According to GFN1-xTB (tight binding), 10H-SiC (P3m1, trigonal) (ε<sub>biax</sub> = +1.2% in the (0001) plane) has a volume of 11.5 Å³/atom. Experimentally, unstrained SiC (P3m1) has a volume of 10.34 Å³/atom (diffraction).
According to r²SCAN, Ag<sub>2</sub>TaNbO<sub>6</sub> (C2, monoclinic) has a density of 6.114 g/cm3, a mean NN distance of 1.990 Å, a unit-cell edge length a of 5.424 Å, a lattice constant b of 9.319 Å, a c-axis lattice parameter of 6.461 Å and a ∠(a, c) of the conventional cell of 103.1 degrees.
At the DFT-LDA level, TaSi<sub>4</sub>C<sub>3</sub>Ge<sub>2</sub> (P3m1, trigonal) shows a D(E) averaged from about 0.2 eV below to about 0.2 eV above E<sub>F</sub> of 0.299 states/eV per atom.
According to DFT-LDA, Co<sub>4</sub>HfAl<sub>3</sub> (Im-3m, cubic) has a magnetization M of 0.00 Bohr magnetons per atom.
At the SevenNet-l3i5 (machine-learned potential) level, HfTiGe<sub>2</sub> (P2<sub>1</sub>/m, monoclinic) (remark: without LO-TO splitting) shows a highest phonon wavenumber at q = 0 (without LO–TO splitting) of 270 cm^-1.
According to GGA-PBE, ZrMoN<sub>2</sub> (P-3m1, trigonal) (ε<sub>biax</sub> = +1% in the (11-20) plane) has a volume of 11.3 Å³/atom.
At the EAM (force field) level, AgAl<sub>7</sub> (R-3m, rhombohedral) shows a lowest zone-center optical phonon frequency (negative if imaginary) of 40.44 cm^-1.
At the DFT-LDA level, ZnGaAlO<sub>4</sub> (R3m, rhombohedral) shows a calculated min. direct gap of 1.957 eV.
At the LAK level, KInOSe (Pmm2, orthorhombic) shows a D(E) averaged from about 0.2 eV below to about 0.2 eV above E<sub>F</sub> of 0.068 states/eV per atom.
According to PET-OMat-S (machine-learned potential), AgNiPdSn (Amm2) has a bulk modulus B of 121 GPa.
At the CHGNet 0.3.0 (machine-learned potential) level, Hf<sub>5</sub>ZrN<sub>6</sub> (P-62m, hexagonal) (+0.75% uniaxial deformation along [0001]) shows a volume of 11.8 Å³/atom.
According to GGA-PBE, PrVSi3 (P63/mmc) has a volume of 17.8 Å³/atom.